Calculated properties

At the DFT-PBE level, rutile tin(IV) oxide (P4_2/mnm) shows a lowest optical phonon at the zone centre (negative if imaginary) of 110.1 cm⁻¹.

At the DFT-PBE level, O5 Ti1 W1 (Pmn2_1) (+0.75% (100) biaxial strain) shows a hole mass (harmonic mean over directions) of 2.462 m_e, an energy relative to the unstrained cell of 0.843 meV/atom and a mean in-plane stress, positive in tension of 1.578 GPa.

According to r2SCANh, ordered GaSe0.5S0.5 (R3m) has a theoretical smallest direct gap of 2.032 eV.

According to DFT (LDA), AgPtAu2 (P-6m2) has a density of states within about 0.2 eV of the Fermi level of 0.340 states/eV per atom.

According to DFT-r2SCAN, Cs2 F4 Fe1 (I4/mmm) has a net magnetic moment of 0.00 μB/atom.

According to DFT-r2SCAN, ordered CdS0.375Se0.625 (R3m) has a theoretical band gap of 1.06 eV.

At the DFT-PBEsol level, ordered In0.5Al0.5 (Cmmm) shows a density of 5.463 g/cm³, a mean distance to the nearest neighbour of 3.046 Å, a lattice constant a of 3.046 Å, a lattice constant b of 5.316 Å, a lattice constant c of 5.324 Å and a mean distance from the In site to its 10 nearest neighbours of 3.061 Å.

According to MACE-MPA-0 (machine-learned potential), B31 nickel monosilicide (+1.2% (001) biaxial strain) has a volume of 12.2 Å³/atom. Experimentally, unstrained NiSi (Pnma) has a volume of 12.09 Å³/atom (diffraction).

According to r2SCAN+rVV10, Al1 Li2 Tl1 (Fm-3m) (remark: doubtful) has a mean Fermi velocity of 12.66 10⁵ m/s.

At the PBE+D3(BJ) level, Bi3 Sb1 Se1 Te5 (Pm) (remark: doubtful: the gap is so narrow that the bands may be inverted) shows a mean electron effective mass of 0.13 m_e.

At the SevenNet-0+D3(BJ) (machine-learned potential) level, Y6ScInN8 (R-3m) shows a volume of 13.9 Å³/atom.

According to DFT-r2SCAN, cubic double perovskite ScPb2TaO6 has a volume of 13.5 Å³/atom.

According to PBE+D3, rock-salt SrTe (Fm-3m) has a volume of 37.0 Å³/atom.

According to DFT-PBEsol, Cs2CoSe2 (Ibam) (remark: not the ground state) has a volume of 33.4 Å³/atom.

At the DFT (LDA) level, rutile vanadium(IV) oxide shows a density of states within about 0.2 eV of the Fermi level of 0.768 states/eV per atom.

At the DFT-PBEsol level, Al1 Co1 Pt1 Ti1 (P4mm) (remark: without LO-TO splitting) shows a highest zone-center phonon frequency of 397 cm-1.